We ran HSE06 on a neutral chlorine vacancy defect (Vac_Cl) in cubic Cs2LiTlCl6 in Fm-3m (30-atom supercell) and found that its calculated widest gap near the Fermi level is 2.028 eV, its calculated gap between filled and empty levels is 0.753 eV and its largest spin moment on one atom is 0.335 μB.
We ran HSE06 on a neutral manganese vacancy defect (Vac_Mn) in rhombohedral Mn2Cr3AlSe8 in R-3m (supercell size: 28 atoms, reference: pure elements) (remark: doubtful: it includes the strain energy of another functional's geometry) and found that its defect formation energy is 3.55 eV.
When the (100) surface of MnFe7 in Cmmm (6.9 Å film) is calculated with HSE06 (remark: doubtful), the work function is 3.49 eV.
When tetragonal Sc4RhAg3 in P4/mmm is calculated with PET-MAD-S 1.6 (machine-learned potential), the volume is 19.1 Å³ per atom.
Experimentally, undoped Ba5Ta4O15 (P-3m1) has a band gap of 4.5 eV (powder, diffuse reflectance). When gadolinium replacing barium (Gd_Ba) (site 1 of 3) in trigonal Ba5Ta4O15 in P-3m1 (site fraction 1/5) is calculated with HSE06 (remark: doubtful: the k-mesh, or the interpolation on it, may be too coarse), the calculated widest gap near the Fermi level is 4.267 eV and the net spin moment of the cell is 7 μB.
We ran PBEsol on a tetragonal FePt2(101) slab in I4_1/amd (film thickness 7.6 Å) and found that its net moment is 1.27 μB per atom.
We ran r2SCAN+rVV10 on a neutral iodine vacancy defect (Vac_I) (next to 1 Ge) in tetragonal Cs2GeI4 in I4/mmm (supercell size: 35 atoms, reference: pure elements) (remark: doubtful: it includes the strain energy of another functional's geometry) and found that its defect formation energy is 2.60 eV.
When a neutral oxygen interstitial (O_i) in orthorhombic Fe6PdNi5 in Cmmm (36-atom supercell) is calculated with r2SCAN+rVV10 (remark: doubtful), the net spin moment of the cell is 63.75 μB.
When tetragonal MoRh3Zn2 in P4/mmm is calculated with r2SCAN+SOC, the density of states within about 0.2 eV of the Fermi level is 0.590 states/eV per atom.
We ran HSE06 on the (100) surface of La6ZnIn in I4/mmm (5.3 Å film) (remark: doubtful: it includes the strain energy of another functional's geometry) and found that its surface energy is 0.70 J/m².
When bromine replacing tellurium (Br_Te) (site 1 of 3) in monoclinic Hf5Te8 in C2/m (site fraction 1/16) is calculated with r2SCAN, the lattice constant a is 13.30 Å, the lattice constant b is 8.089 Å, the lattice constant c is 9.553 Å, the mean distance from the doped site to its 4 nearest neighbours is 3.026 Å and the change in volume per atom is -0.700 %.
We ran HSE06 on the (110) surface of Hf4RuZn3 in P4/mmm (9.2 Å film) (remark: doubtful: it includes the strain energy of another functional's geometry) and found that its surface energy is 1.94 J/m².
When a neutral oxygen vacancy defect (Vac_O) in trigonal Zr2O in P-3m1 (27-atom supercell) is calculated with r2SCAN, the density of states within about 0.4 eV of the Fermi level is 0.403 states/eV per atom.
We ran r2SCAN on Co3Ir3Cu2Al6 in Pm and found that its net moment is 0.40 μB per atom.
We ran PBEsol on a Cu3Au-type PtNi3(311) slab (film thickness 4.3 Å) and found that its surface energy is 2.49 J/m².
We ran r2SCAN on a rhombohedral CuGePS(11-20) slab in R3m (film thickness 3.7 Å) and found that its ionization potential is 5.52 eV.